Simulation summary

Formula	Space group	System	Functional	Remark	Result	experimental value
YMnC2	P63/mmc	neutral C vacancy, 32-atom cell	DFT (r2SCAN)	-	density of states within about 0.4 eV of the Fermi level 0.332 states/eV per atom; spin polarisation near the Fermi level 1.66 %; largest spin moment on one atom 3.089 μB	-
SrPtZn	P4/nmm, No. 129	-	PET-MAD-S 1.6 (machine-learned potential)	-	volume 23.0 Å³ per atom	-
AsS	C2/m	-	SCAN+rVV10	doubtful: it relaxed to a cell whose proportions differ from the given one's by over 8%	volume 24.4 Å³ per atom	AsS (P21/c): volume = 24.96 Å³/atom (293 K, diffraction)
In$_{2}$Sn$_{7}$	P-31m, No. 162	(0001) facet, 8.6 Å film	DFT (r2SCAN)	-	work function 3.75 eV	-
TaW	P-1, No. 2	neutral W monovacancy (site 3 of 4), 32-atom cell	DFT (r2SCAN)	-	density of states within about 0.4 eV of the Fermi level 0.740 states/eV per atom	-
Hf2Ru6C	Fm-3m	-	MACE-MPA-0 (machine-learned potential)	-	shear modulus (Hill average) 90.10 GPa; Young's modulus (Hill average) 240.7 GPa; elastic constant C11 318.7 GPa; elastic constant C12 207.7 GPa; elastic constant C44 124.7 GPa; Poisson's ratio (Hill average) 0.336	-
WV$_{3}$SeTe$_{7}$	R3m, No. 160	neutral vanadium monovacancy (site 2 of 3), 36-atom cell, from the pure elements	hybrid DFT (HSE06)	doubtful: it includes the strain energy of another functional's geometry	formation energy 2.71 eV	-
VPt$_{14}$Zn	P4/mmm, No. 123	Au-for-Pt substitution (site 1 of 5), 1 in 28	hybrid DFT (HSE06)	-	density of states within about 0.4 eV of the Fermi level 0.699 states/eV per atom	-
HfW$_{2}$O$_{8}$	P-3m1, No. 164	two-dimensional structure, 2 layers	r²SCAN+D3(BJ)	-	electron affinity 5.07 eV	-
Zr$_{2}$NiP$_{2}$	P6$_{3}$/mmc, No. 194	(10-10) facet, 13.0 Å film	hybrid DFT (HSE06)	-	calculated band gap 0.00 eV	-
MgLa$_{14}$Bi	P4/mmm, No. 123	neutral La self-interstitial, 32-atom cell	hybrid DFT (HSE06)	-	density of states within about 0.4 eV of the Fermi level 1.033 states/eV per atom	-
MnAu2Ag	I-4m2	-	hybrid DFT (HSE06)	-	magnetic moment 1.15 μB per atom	-
Sn$_{2}$Si$_{5}$Ge$_{7}$	I-4m2, No. 119	Sb-for-Ge substitution (site 1 of 4), 1 in 14	hybrid DFT (HSE06)	-	calculated widest gap near the Fermi level 0.404 eV; calculated gap between filled and empty levels 0.000 eV	-
SrIr$_{2}$In$_{2}$	P4/nmm, No. 129	(100) facet, 6.7 Å film	DFT (r2SCAN)	-	work function 3.68 eV	-
YAgAl	P31m, No. 157	Ni-for-Ag substitution (next to 6 Al and 3 Y), 1 in 9	PET-OMat-S (machine-learned potential)	-	substitution energy -0.57 eV	-
ordered Zr$_{0.5}$Ti$_{0.5}$CoNiZn	P-4m2, No. 115	-	DFT (r2SCAN)	-	volume 12.8 Å³ per atom	-